First-principles data

GGA-PBEsol gives orthorhombic Ti3Hf intermetallic (space group Amm2) (with the lattice vectors of Ti3Nb) a calculated electronic band gap of 0.00 eV.
HSE06 hybrid DFT predicts that trigonal SiGe (space group P3m1) (at 1.5 gigapascals) has a calculated electronic band gap of 1.00 eV. Measurements on Si0.5Ge0.5 (alloy, amorphous) find an optical gap of 1.45 eV (film, hydrogenated a-Si,Ge:H, about 50 at.% Ge, glow discharge, Tauc plot).
r2SCAN0 gives HgTl2PbCl4 (space group C2/m) (-3% biaxial strain in the (100) plane) a calculated electronic band gap of 3.22 eV.
evGW0@r2SCAN gives trigonal silver aluminum selenide (space group P3m1) (uniaxial [1-100] strain of -1.5%) a calculated electronic band gap of 2.02 eV. In the lab, unstrained AgAlSe2 (I-42d) shows a band gap of 2.55 eV.
HSE12s predicts that tetragonal Y2AsO2 (space group I4/mmm) has a calculated electronic band gap of 0.00 eV.
optB88-vdW gives M'-yttrium tantalate (space group P2/c) (-1% equibiaxial strain in (100)) a calculated electronic band gap of 4.08 eV. Measurements on YTaO4 (P2/c) find an optical gap of 5.1 eV (at an unstated temperature, from absorption and luminescence, on a powder).
LC-ωPBE predicts that trigonal lead beryllium zinc sulfide (PbBeZn2S4) (space group P3m1) has a calculated electronic band gap of 5.61 eV.
PBE0-1/3 gives monoclinic mercury lead selenide (HgPbSe2) (space group Cm) (at 4 gigapascals) a calculated electronic band gap of 2.25 eV.
HISS+SOC predicts that tetragonal strontium selenate (space group I4_1/amd) has a calculated electronic band gap of 6.97 eV.
SCAN+rVV10 predicts that orthorhombic TaNb3Mo4 intermetallic (space group Pmmm) has a calculated electronic band gap of 0.00 eV.
DFT-LDA gives cubic strontium lead sulfide (Sr3PbS) (space group Pm-3m) a calculated electronic band gap of 0.00 eV.
HSE06 hybrid DFT predicts that monoclinic In2GaAs2P (space group Cm) has a calculated electronic band gap of 0.89 eV.
HSE06 hybrid DFT gives scheelite-type yttrium orthovanadate a calculated electronic band gap of 4.53 eV. Experiment gives YVO4 (zircon, I41/amd) a band gap of 3.8 eV (single crystal, optical absorption and reflectance).
r2SCAN meta-GGA predicts that tetragonal lanthanum gallium silicide (LaGa6Si) (space group P4/mmm) (with the lattice vectors of LaGa6Al) has a calculated electronic band gap of 0.00 eV.
HSE06 hybrid DFT predicts that chalcopyrite zinc tin phosphide has a calculated electronic band gap of 1.69 eV. In the lab, ZnSnP2 (I-42d) shows a band gap of 1.45 eV (298 K).
BEEF-vdW gives tetragonal Ti4SnGeAs2Te4 (space group I-42m) (at 6 gigapascals) a calculated electronic band gap of 0.00 eV.
GGA-PBEsol predicts that orthorhombic Cd2Be3S3Se2 (space group Imm2) has a calculated electronic band gap of 1.73 eV.
OFR2 gives hexagonal ditungsten nitride (space group P6_3/mmc) (+0.8% equibiaxial strain in (0001)) a calculated electronic band gap of 0.00 eV.
r2SCAN meta-GGA gives trigonal tantalum zirconium carbide (Ta2Zr4C3) (space group P3m1) a calculated electronic band gap of 0.00 eV.
GGA-PBEsol gives orthorhombic SrMgZn2H7F (space group Amm2) (remark: doubtful: the gap is so narrow that the bands may be crossed or inverted) a calculated electronic band gap of 0.12 eV.
r2SCAN+SOC predicts that monoclinic barium calcium zinc germanide (BaCa3Zn4Ge4) (space group C2/m) (uniaxial [001] strain of -2.4%) has a calculated electronic band gap of 0.00 eV.
HSE06 hybrid DFT gives tetragonal Rb2Ca2SbBi (space group P4mm) (uniaxial [100] strain of -1.5%) a calculated electronic band gap of 1.79 eV.
HSE06 hybrid DFT gives orthorhombic scandium gallium aluminum nitride (ScGaAl2N4) (space group Cmmm) (at 4 gigapascals) a calculated electronic band gap of 3.47 eV.
r2SCAN meta-GGA predicts that trigonal Sc2HfIr2 intermetallic (space group P-3m1) has a calculated electronic band gap of 0.00 eV.
HSE06 hybrid DFT predicts that orthorhombic K3TaS2Se2 (space group Fmm2) (with the lattice vectors of Rb3TaS2Se2) has a calculated electronic band gap of 3.20 eV.
GW (G0W0@r2SCAN) predicts that In3GaP3As (space group Cm) (-2.4% biaxial strain in the (001) plane) has a calculated electronic band gap of 1.16 eV.
HSE06 hybrid DFT predicts that tetragonal sodium actinium lead selenide (NaAcPb2Se4) (space group I4/mmm) has a calculated electronic band gap of 1.37 eV.
r2SCAN meta-GGA predicts that monoclinic magnesium cadmium telluride (MgCdTe2) (space group Cm) has a calculated electronic band gap of 2.03 eV.
vdW-DF3-opt1 gives rhombohedral HfSeH2 (space group R3m) (-1.5% equibiaxial strain in (0001)) a calculated electronic band gap of 0.48 eV.
N12 predicts that trigonal titanium tungsten vanadium carbide (TiWVC3) (space group P3m1) has a calculated electronic band gap of 0.00 eV.
DD-r2SCANH gives monoclinic yttrium disilicate (space group C2/m) (with the lattice vectors of Sc2Si2O7) a calculated electronic band gap of 8.69 eV.
HSE06 hybrid DFT gives orthorhombic titanium orthosilicate (space group Cmmm) ([010]–[001] shear strain: +3%) a calculated electronic band gap of 2.65 eV.